Task: estimate the SevenNet-0 (machine-learned potential) result for GaAlB2N4 in Pm.
Answer: G_Hill 138.1 GPa, VRH-averaged elastic modulus E 351.4 GPa, Poisson's ratio (Voigt–Reuss–Hill average) 0.272, hardness (Vickers, empirical estimate) 20.86 GPa, speed of sound (longitudinal, polycrystalline) 10.11 km/s and polycrystalline shear wave velocity 5.658 km/s

Q: What does r2SCAN+SOC give for intermetallic Ba2Pt3 in R-3m?
A: The mean atomic volume is 28 Å³/atom.

Q: What does DFT (r2SCAN) give for intermetallic Co4Ni2Pt3 in C2/m?
A: The ρ_calc is 13.75 g/cm³, the ⟨dNN⟩ is 2.466 Å, the lattice parameter a is 4.584 Å, the lattice parameter b is 7.919 Å, the cell parameter along the c axis is 6.244 Å and the lattice angle β of the conventional cell is 90.43 °.

Q: What does DFT (r2SCAN) give for tungsten titanium nitride (W5TiN6) in P-6m2?
A: The mean density of states in a window of roughly ±0.4 eV centred on EF is 0.426 states/eV per atom.

Task: estimate the DFT (PBEsol) result for NbV2Fe3Ir3Ni3 in P-1 (remark: doubtful).
Answer: B0 254 GPa

Task: estimate the DFT (r2SCAN) result for intermetallic ZrRh5 in P2/m.
Answer: mean atomic volume 15 Å³/atom

Q: What does HSE12 give for 4H-silicon carbide?
A: The computed band-gap energy is 3.5 eV.
In experiments on it, the band gap is 3.3 eV (4H).

Q: What does hybrid DFT (HSE06) give for BiTaO4 (bismuth tantalate) in I4_1/amd (keeping the BiVO4 lattice)?
A: The computed smallest valence-to-conduction band gap at the same k-point is 4.236 eV.
Experimentally, unstrained BiTaO4 (P-1) has a band gap of 3.06 eV (powder, UV-vis diffuse reflectance).

Q: What does HISS+SOC give for Li2BiSbO4 in P2/m?
A: The computed band-gap energy is 1.5 eV.

Q: What does PBEsol+DMFT give for intermetallic Ti2Pt in I4/mmm?
A: The largest screened d-shell local moment in the paramagnetic phase is 0.085 μ_B, the instantaneous d-shell moment (maximum over sites) is 1.632 μ_B and the quasiparticle mass enhancement is 1.136.

Task: estimate the hybrid DFT (HSE06) result for KSeO2F (potassium fluoroselenite) in P2_1/m (+1.6% strain along [100], no Poisson relaxation) (remark: without LO-TO splitting).
Answer: highest phonon wavenumber at q = 0 (without LO–TO splitting) 936 cm^-1

Task: estimate the PET-OMat-S (machine-learned potential) result for cadmium scandium selenide (CdScSe2) in P4/mmm.
Answer: G_Hill 20.94 GPa, VRH-averaged elastic modulus E 56.33 GPa, elastic tensor component C11 105.1 GPa, elastic tensor component C12 56.25 GPa, elastic tensor component C13 34.77 GPa and elastic tensor component C33 90.44 GPa

Task: estimate the DFT (PBEsol) result for VRuCoSi3 in R3m (at 6 GPa).
Answer: minimum optical phonon frequency ω_min at the Γ point (imaginary modes negative) 156.4 cm^-1

Q: What does BEEF-vdW give for Zr2Te3SeCl4 in Cm (shear strain of +1.5% between the [100] and [010] directions)?
A: The strain energy Es is 0.461 meV per atom and the τ_shear is 0.320 GPa.

Q: What does r2SCAN0 give for indium gallium aluminum antimonide (In2GaAlSb4) in I-4?
A: The computed smallest valence-to-conduction band gap at the same k-point is 1.603 eV.

Task: estimate the mTASK result for GaAl5P3As3 in Pmm2.
Answer: directional harmonic mean hole mass ⟨1/mh*⟩⁻¹ 0.353 m₀